First-principles data

Ba3SrMg2P3Cl3 (space group Cm) by PBEsol => atomic volume 30.5 Å³/atom
Ga2PSb (space group P-4m2) by PBE+D3(BJ) => atomic volume 24.4 Å³/atom
brucite H2MgO2 (space group P-3m1) by rVV10 => atomic volume 8.2 Å³/atom; vs expt.: volume 8.15 Å³/atom (diffraction)
Ga8PN5As2 (space group Imm2) by PBEsol => atomic volume 14.9 Å³/atom
pyrite-type palladium diselenide by r2SCAN => atomic volume 20.2 Å³/atom; vs expt.: PdSe2 (Pbca): volume 21.20 Å³/atom (diffraction)
Y2BiO2 (space group I4/mmm) by PBEsol => atomic volume 19.7 Å³/atom
Al4SbAs3 (space group P-43m) by PET-OMAD-S (machine-learned potential) => atomic volume 24.4 Å³/atom
Ga2BAl3N6 (space group P31m) by PET-MAD-S 1.6 (machine-learned potential) => atomic volume 9.8 Å³/atom
Ti3AlO6 (space group R3) by PBEsol => atomic volume 9.8 Å³/atom
ScAu2 (space group I4/mmm) by PET-OMAD-S (machine-learned potential) => atomic volume 17.8 Å³/atom
CdAl2SnSb4 (space group Cm) by PET-MAD-S 1.6 (machine-learned potential) => atomic volume 32.0 Å³/atom
ZrGe2SiO8 (space group Pm) by CHGNet 0.3.0 (machine-learned potential) => atomic volume 10.1 Å³/atom
FeCoNi (space group I4mm) by EAM (force field) => atomic volume 11.2 Å³/atom
HgMg3S2Se2 (space group P1) by PET-OMat-S+D3(BJ) (machine-learned potential) => atomic volume 24.8 Å³/atom
MgCd3F8 (space group Pm-3m) by CHGNet 0.3.0 (machine-learned potential) => atomic volume 13.1 Å³/atom
lithium aluminum disulfide (space group I-42d) by PET-OMAD-S (machine-learned potential) => atomic volume 19.5 Å³/atom
FeNiSi2 (space group P2_1) by PBE => atomic volume 11.2 Å³/atom
orthorhombic tridymite (silica) (space group C222_1) by Vashishta (force field) => atomic volume 14.4 Å³/atom; vs expt.: volume 15.08 Å³/atom (diffraction)
Ga2O3 (space group R-3) by PBEsol => atomic volume 10.2 Å³/atom; vs expt.: Ga2O3 (C2/m): volume 10.44 Å³/atom (273 K, diffraction)
HfGe5N4O6 (space group Cm) by r2SCAN+rVV10 => atomic volume 11.1 Å³/atom
Rb2CaHfSe4 (space group C2/m) by PET-MAD-S 1.6 (machine-learned potential) => atomic volume 29.2 Å³/atom
lanthanum lutetium oxide (space group P3m1) by PBE => atomic volume 14.7 Å³/atom
Ga2NAs (space group R3m) by PET-MAD-S 1.6 (machine-learned potential) => atomic volume 16.7 Å³/atom
delta1-molybdenum mononitride by PET-OMAD-S (machine-learned potential) => atomic volume 9.9 Å³/atom; vs expt.: MoN (P63mc): volume 10.01 Å³/atom (diffraction)
AuSn2 (space group I4/mmm) by rev-vdW-DF2 => atomic volume 25.2 Å³/atom; vs expt.: AuSn2 (Pbca): volume 23.88 Å³/atom (diffraction)
TaNb2Al9 (space group Immm) by MACE-MPA-0 (machine-learned potential) => atomic volume 15.4 Å³/atom
In6As5P (space group Cm) by GFN1-xTB (tight binding) => atomic volume 27.8 Å³/atom
SnPb3Te4 (space group Pm-3m) by r2SCAN+rVV10 => atomic volume 33.6 Å³/atom
B6N3AsP2 (space group P31m) by PET-OMat-S (machine-learned potential) => atomic volume 9.1 Å³/atom
YSc3In2N6 (space group Pmm2) by PBEsol => atomic volume 12.2 Å³/atom
Ba4HgCdSn2 (space group R-3m) by PBE => atomic volume 38.2 Å³/atom
TiAg3 (space group Pm-3m) by PBEsol => atomic volume 17.0 Å³/atom